DFT results

crystal	symmetry	case	method	remark	result	experiment
hexagonal Gd2O3	P-3m1, #164	(11-20) face, 3.7 Å film	DFT (r2SCAN)	-	maximum spin magnetic moment on a single atom 6.754 μ_B	-
BaEuH2Cl2	Imma, #74	-	B3PW91	-	maximum spin magnetic moment on a single atom 6.714 μ_B	-
Sr3MoO6	R-3	neutral O vacancy (site 1 of 2), 40-atom cell	hybrid DFT (HSE06)	doubtful: two programs disagree under PBEsol	maximum spin magnetic moment on a single atom 0.582 μ_B	-
CsCo3O6	C2/m, #12	-	HISS	-	maximum spin magnetic moment on a single atom 1.015 μ_B	-
MnBiSe2Br	-	slab cut parallel to the (001) plane, about 13 Å thick, with Sb for the outermost Bi	EV93	-	maximum spin magnetic moment on a single atom 4.342 μ_B	-
hcp Co	P63/mmc, #194	-	DFT (r2SCAN)	-	maximum spin magnetic moment on a single atom 1.795 μ_B	ordered moment = 1.71 μB (powder, for Co)
V4O2H7F	P1	-	hybrid DFT (HSE06)	-	maximum spin magnetic moment on a single atom 1.979 μ_B	-
NpBr3	P63/m	(0001) surface, 6.5 Å film	PBEsol+SOC	-	maximum spin magnetic moment on a single atom 3.719 μ_B; maximum absolute local orbital moment 4.874 μ_B	-
LaCu2F6	C2/m	(110) surface, 7.4 Å film	HISS	-	maximum spin magnetic moment on a single atom 0.819 μ_B	-
NdTeCl	-	(001) film, about 8 Å thick, with Se for the outermost Te	hybrid DFT (HSE06)	-	maximum spin magnetic moment on a single atom 2.875 μ_B	-
Ba2Mn2As2O	C2/m, #12	-	vdW-DF	-	maximum spin magnetic moment on a single atom 3.835 μ_B	-
NiSiO3	C2/c	-	r²SCAN+rVV10	-	maximum spin magnetic moment on a single atom 1.716 μ_B	-